Computed values

Within LDA, rhombohedral cadmium mercury telluride (CdHg$_6$Te$_7$) [No. 160] is found to have a volume of 33.5 Å³ per atom.

rhombohedral SrCO$_3$ [No. 160] (uniaxial strain ε = +1.5% along [0001]) was studied in PBEsol, where its volume equals 12.8 Å³ per atom. Measurements on unstrained SrCO3 (Pnma) find a volume of 12.76 Å³/atom (diffraction).

Within PBEsol, cubic zirconium sulfide (ZrS$_2$) [No. 227] is found to have a volume of 22.7 Å³ per atom.

Within r2SCAN, trigonal Ta$_4$VC$_2$N$_3$ [No. 156] is found to have a volume of 10.6 Å³ per atom.

triclinic MgTlAlSeTe$_3$ [No. 1] was studied in r2SCAN+D3(BJ)-ATM, where its volume equals 32.2 Å³ per atom.

Within WC, tetragonal Ca$_4$S$_3$Se [No. 123] (pressure: 0.5 GPa) is found to have a volume of 23.0 Å³ per atom.

CsCdP [P63/mmc] was studied in GAM, where its volume equals 34.9 Å³ per atom.

Within r2SCAN+D3(BJ), tetragonal CsRbBr$_2$F$_2$ [No. 107] (pressure: 4 GPa) is found to have a volume of 24.9 Å³ per atom.

tetragonal iron tantalum oxide (FeTaO$_4$) [No. 119] ((001) plane strained biaxially by -2.4%) was studied in r2SCAN+rVV10, where its volume equals 12.1 Å³ per atom.

W2PtNi [Pmm2] was studied in HISS, where its volume equals 14.0 Å³ per atom.

tetragonal Nb$_5$W$_3$ intermetallic [No. 123] was studied in r2SCAN, where its volume equals 17.1 Å³ per atom.

Within HSE06, rhombohedral cesium lanthanum telluride (CsLaTe$_2$) [No. 160] (uniaxial strain ε = +2.4% along [11$\bar{2}$0]) is found to have a volume of 44.3 Å³ per atom.

Within r2SCAN, monoclinic Rb$_2$Cd$_2$OSe$_2$ [No. 12] is found to have a volume of 27.2 Å³ per atom.

Within PBEsol, Mg2TeSe [P4/mmm] is found to have a volume of 23.1 Å³ per atom.

Within PBEsol, orthorhombic lanthanum nickel germanide (La$_2$NiGe$_3$) [No. 25] is found to have a volume of 21.5 Å³ per atom.

monoclinic CdAl$_2$GeSbAs$_3$ [No. 8] was studied in r2SCAN, where its volume equals 25.5 Å³ per atom.